Calculated properties

rhombohedral RuCo3Si4 [R3, #146], under biaxial strain of +3% in the (0001) plane, other dimensions fixed by PBE -> calculated band gap Eg 0.00 eV
rhombohedral SnC [R3m, #160] by MACE-MPA-0 (machine-learned potential) -> softest optical mode frequency at q = 0 (negative if unstable) 50.10 1/cm
rhombohedral Al8BSi5 [R-3m, #166] by PBEsol -> E_form 0.28 eV per atom
tetragonal TlGaBi2 [P4/mmm, #123], pressure: 3 GPa by LAK (remark: doubtful) -> DOS within ~0.2 eV of EF 0.416 states/eV per atom
trigonal NbW3S7Se [P3m1, #156] by optB86b-vdW (remark: doubtful: it includes the strain energy of another functional's geometry) -> E_form -0.98 eV per atom
Nb3Sn [Pm-3m] by revPBE -> E_form -0.07 eV per atom [observed: NbSn0.3333 (alloy, Pm-3n): formation enthalpy -21.59 kJ/mol, or -0.1678 eV/atom (298 K, Knudsen effusion mass spectrometry at high temperature)]
ordered ZrS1.5Se0.5, freestanding sheet by PBE+SOC -> valence band maximum below the vacuum level 5.96 eV
CdI2-type PtSe2, -2% biaxial strain parallel to (0001) by PBE+D3(BJ) -> a-axis length 3.696 Å, cell parameter along the c axis 4.965 Å, calculated density 9.979 g/cc, mean distance to the closest neighbouring atom 2.511 Å, smallest first-neighbour distance of selenium 2.511 Å, maximum first-shell Se–neighbour separation r_max 2.511 Å [observed: unstrained PtSe2 (P-3m1): density 9.53 g/cm³; unstrained PtSe2 (hexagonal, P-3m1): a = 3.75, c = 5.06 Å]
hexagonal Ag3Ni2In [P-6m2, #187], under biaxial strain of +2% in the (0001) plane, other dimensions fixed by r²SCAN -> DOS within ~0.2 eV of EF 0.597 states/eV per atom, mean biaxial stress (tension positive) 4.189 GPa
spinel Co3O4, under biaxial strain of +2.4% in the (111) plane, other dimensions fixed by PBEsol -> highest spin moment of any atom 2.244 μB, mean biaxial stress (tension positive) 11.52 GPa [observed: unstrained Co3O4 (spinel, Fd-3m): ordered moment 3.4 μB (for Co, neutron diffraction)]
TaNbC2 [P-6m2], -0.8% biaxial strain in the (0001) plane by PET-OMat-S (machine-learned potential) (remark: without LO-TO splitting) -> maximum zone-center phonon frequency (no LO-TO splitting) 666 1/cm
PbSnTe2 [P4/mmm], +1.6% uniaxial strain along [001] by r²SCAN -> a-axis length 4.564 Å, cell parameter along the c axis 6.561 Å, calculated density 7.061 g/cc, mean distance to the closest neighbouring atom 3.227 Å, smallest first-neighbour distance of lead 3.227 Å, maximum first-shell Pb–neighbour separation r_max 3.281 Å
Pb2HfTiO6 [Pmm2], +2.4% biaxial strain in the (100) plane by PBE -> maximum first-shell O–neighbour separation r_max 2.156 Å
orthorhombic LaHfNO2 [Imma, #74] by SevenNet-l3i5 (machine-learned potential) -> softest optical mode frequency at q = 0 (negative if unstable) -105.1 1/cm
trigonal TaNbCN [P3m1, #156], -1.5% uniaxial deformation along [0001] by PBEsol -> a-axis length 3.257 Å, cell parameter along the c axis 5.788 Å, calculated density 9.367 g/cc, mean distance to the closest neighbouring atom 2.021 Å, smallest first-neighbour distance of carbon 2.017 Å, maximum first-shell C–neighbour separation r_max 2.077 Å
vacancy-ordered double perovskite Cs2TeCl6, +2% biaxial strain parallel to (001) by r²SCAN -> calculated direct band gap 3.095 eV
Cu2InScO4 [P-3m1] by MACE-MPA-0 (machine-learned potential) -> E_form -1.89 eV per atom
orthorhombic ordered SnS0.5Se0.5 [Pmm2, #25], -0.5% uniaxial deformation along [010] by PBEsol (remark: without LO-TO splitting) -> maximum zone-center phonon frequency (no LO-TO splitting) 106 1/cm
InGaAsSb [R3m], +2% uniaxial strain along [0001] by PBEsol -> a-axis length 4.285 Å, cell parameter along the c axis 21.78 Å, calculated density 5.483 g/cc, mean distance to the closest neighbouring atom 2.621 Å, smallest first-neighbour distance of indium 2.652 Å, maximum first-shell In–neighbour separation r_max 2.751 Å
cubic AlN [F-43m, #216] by optB88-vdW -> cell volume per atom 10.6 Å^3/atom [observed: AlN (P63mc): volume 10.43 Å³/atom (diffraction)]
trigonal Ga2AlSbAs2 [P3m1, #156] by PBEsol (remark: without LO-TO splitting) -> maximum zone-center phonon frequency (no LO-TO splitting) 364 1/cm
monoclinic ordered Sn0.5Si0.5O2 [P2_1, #4], +3.6% uniaxial deformation along [100] by AM05 -> electron effective mass 0.56 mₑ
orthorhombic TiO2 [Pnma, #62] by PBE -> E_form -3.06 eV per atom [observed: TiO2 (phase not stated): formation enthalpy -939.7 kJ/mol (298.15 K)]
rhombohedral BiSbSe2Te [R3m, #160] by LDA -> bulk modulus B0 45 GPa [observed: BiSbSe2Te (alloy, R-3m): bulk modulus 46.5 GPa (high-pressure X-ray diffraction)]
hexagonal ZrCo6Ge6 [P6/mmm, #191], +1.6% biaxial strain parallel to (11-20) by WC -> cell volume per atom 13.2 Å^3/atom [observed: unstrained ZrCo6Ge6 (P6/mmm): volume 13.32 Å³/atom (diffraction)]
Cu4Ag2GaSn [Amm2], -2% biaxial strain in the (010) plane by PBEsol -> DOS within ~0.2 eV of EF 0.265 states/eV per atom, strain energy 2.158 meV atom⁻¹, mean biaxial stress (tension positive) -1.457 GPa
monoclinic ordered Si0.5Ge0.5 [Cm, #8], +1.6% biaxial strain parallel to (010) by Tersoff (force field) -> strain energy 6.215 meV atom⁻¹, mean biaxial stress (tension positive) 2.842 GPa
HfO2 [Pca21] by SevenNet-l3i5 (machine-learned potential) -> relative energy (fluorite-type polymorph taken as zero) -57.85 meV atom⁻¹
cubic NiSi [P2_13, #198], lattice parameters set to IrSi values by LDA -> DOS within ~0.2 eV of EF 0.420 states/eV per atom
Pb2O3 [Cmcm], -1% uniaxial strain along [100] by PET-MAD-S 1.6 (machine-learned potential) -> strain energy 0.994 meV atom⁻¹, tension-positive uniaxial stress -2.050 GPa
trigonal CdZn2Se3 [P3m1, #156] by PBE (remark: without LO-TO splitting) -> maximum zone-center phonon frequency (no LO-TO splitting) 226 1/cm
rhombohedral ordered NaCl0.8Br0.2 [R-3m, #166], -1.5% biaxial strain parallel to (0001) by PBEsol -> cell volume per atom 22.3 Å^3/atom